Crystal & Space group & Case & experiment & Theory & Remark & Result \\
\hline
L12 Ni$_3$Cu & - & - & - & CHGNet 0.3.0 (machine-learned potential) & - & energy of mixing from Ni and Cu in the Fm-3m structure 5.641 meV/atom \\
tetragonal Hf$_3$ZrO$_8$ & P$\bar{4}$m2 & substitutional Nb impurity at the Hf site (NbHf) (site 1 of 2), 1 in 6 & - & DFT (PBEsol) & doubtful: the moment doesn't fit the electron count, so bands are partly filled on this k-mesh & theoretical widest gap near the Fermi level 3.426 eV; theoretical gap between filled and empty levels 0.000 eV \\
trigonal AlIn$_5$N$_6$ & P31m & (10$\bar{1}$0) surface, 5.2 Å film & - & DFT (PBEsol) & - & electron affinity 4.74 eV \\
Ti3Nb3Al2C4 & P3m1 & Sc substituting for Ti (site 2 of 3), 16.7% Sc & - & DFT (PBEsol) & - & density of states within about 0.4 eV of the Fermi level 0.324 states/eV per atom \\
orthorhombic NbTa & Cmmm & (010) surface, 4.6 Å film & - & SevenNet-0 (machine-learned potential) & - & surface energy 2.19 J/m² \\
InSe & - & sheet & - & hybrid DFT (HSE06) & - & electron affinity 3.71 eV \\
monoclinic In$_2$PAs & Pm & neutral vacant As site (VAs) (site 3 of 3), 24-atom cell, from the pure elements & - & PET-OMAD-S+D3(BJ) (machine-learned potential) & - & defect formation energy 2.23 eV \\
hexagonal MoWSe$_2$Te$_2$ & P$\bar{6}$m2 & substitutional S impurity at the Se site (SSe), 1 in 8 & - & rev-vdW-DF2 & - & lattice constant a 3.402 Å; lattice constant c 13.59 Å; mean distance from the doped site to its 3 nearest neighbours 2.444 Å; change in volume per atom -0.768 % \\
zincblende AlAs & - & (110) surface, 18.2 Å film & - & PET-OMat-S (machine-learned potential) & - & surface energy 0.71 J/m² \\
tetragonal BiCuOTe & P4/nmm & - & a = 4.035, c = 9.516 Å (polycrystal, X-ray diffraction) & DFT (r2SCAN) & - & lattice constant a 4.030 Å; lattice constant c 9.641 Å \\
trigonal Pb$_2$Ag$_5$O$_6$ & P$\bar{3}$1m & - & a = 5.941, c = 6.435 Å (diffraction) & DFT (r2SCAN) & - & lattice constant a 5.959 Å; lattice constant c 6.466 Å \\
tetragonal NbZrO$_4$ & P$\bar{4}$m2 & neutral vacant O site (VO) (next to 2 Nb), 24-atom cell & - & DFT (PBE) & - & largest shift of a host atom 0.453 Å \\
monoclinic AlSc$_2$YN$_4$ & P2/m & - & - & DFT (PBEsol) & doubtful: it includes the strain energy of another functional's geometry & energy of formation -1.69 eV per atom \\
full-Heusler AlNi$_2$Mn & - & substitutional Cr impurity at the Mn site (CrMn), 25% Cr & - & WC & - & density of states within about 0.4 eV of the Fermi level 0.796 states/eV per atom; spin polarisation near the Fermi level -12.71 %; net spin moment of the cell 14.47 μB; largest spin moment on one atom 3.133 μB \\
orthorhombic AlIn$_2$P$_3$ & Imm2 & (010) surface, 12.2 Å film & - & DFT (PBEsol) & - & electron affinity 4.07 eV \\
Cs2O & R-3m & (11-20) surface, 6.4 Å film & - & DFT (r2SCAN) & - & ionization potential 2.18 eV \\
B1 LiH & - & substitutional Co impurity at the Li site (CoLi), 1 in 27 & - & AM05 & - & net spin moment of the cell 2 μB; largest spin moment on one atom 1.450 μB \\
Ga3AlP2As2 & Cm & (010) surface, 9.9 Å film & - & MS2 & - & theoretical smallest direct gap 1.473 eV \\
ReSSe & - & ultrathin sheet & - & SCAN & doubtful & work function 4.20 eV \\
orthorhombic Sn$_3$MoO$_8$ & Cmmm & - & - & hybrid DFT (HSE06) & - & largest spin moment on one atom 1.058 μB \\
CrFeCoZn & F-43m & (110) surface, 6.1 Å film & - & DFT (PBEsol) & - & surface energy 1.99 J/m² \\
InGa3Al2N6 & P3m1 & neutral In-on-Ga antisite (site 2 of 3), 36-atom cell, from the pure elements & - & DFT (PBE) & - & defect formation energy 1.43 eV \\
orthorhombic Ga$_3$InAs$_4$ & Amm2 & substitutional Zn impurity at the In site (ZnIn), 1 in 4 & - & DFT (LDA) & doubtful: it includes the strain energy of another functional's geometry & substitution energy 0.28 eV \\
diamond-cubic Ge & Fd-3m & neutral Ge interstitial, 32-atom cell & - & DFT (PBEsol) & doubtful & net spin moment of the cell 0.208 μB; largest spin moment on one atom 0.022 μB \\
Ta6AlSiC4 & P-6m2 & Ge substituting for Si, 1 in 4 & - & DFT (PBE) & - & density of states within about 0.4 eV of the Fermi level 0.334 states/eV per atom \\
trigonal Ga$_2$TeSe & P$\bar{3}$m1 & ultrathin sheet, 1 layer & - & PBE+D3(BJ) & doubtful & electron affinity 4.18 eV \\
trigonal Ti$_3$Sr$_2$BaO$_9$ & P$\bar{3}$m1 & neutral vacant Ti site (VTi) (site 1 of 2), 30-atom cell & - & DFT (r2SCAN) & - & net spin moment of the cell 4 μB; largest spin moment on one atom 0.891 μB \\
trigonal Ti$_2$HfN$_3$ & P$\bar{3}$m1 & (10$\bar{1}$0) surface, 10.6 Å film & - & vdW-DF & - & work function 3.78 eV \\
monoclinic Mo$_3$S$_4$Se$_2$ & Cm & ultrathin sheet, 1 layer & - & DFT (LDA) & - & theoretical smallest direct gap 1.739 eV \\
monoclinic Ni$_4$GeSi$_3$ & Pm & - & - & DFT (PBEsol) & - & mean distance from Ni to its 10 nearest neighbours 2.483 Å \\
cubic Cu$_2$O & Pn$\bar{3}$m & neutral Li interstitial (Li$_\text{i}$), 24-atom cell, O-rich & - & r2SCAN+D3(BJ) & - & defect formation energy 0.19 eV \\
trigonal MoSeTe & P3m1 & ultrathin sheet, 1 layer & - & PBE+D3(BJ) & - & theoretical smallest direct gap 1.384 eV \\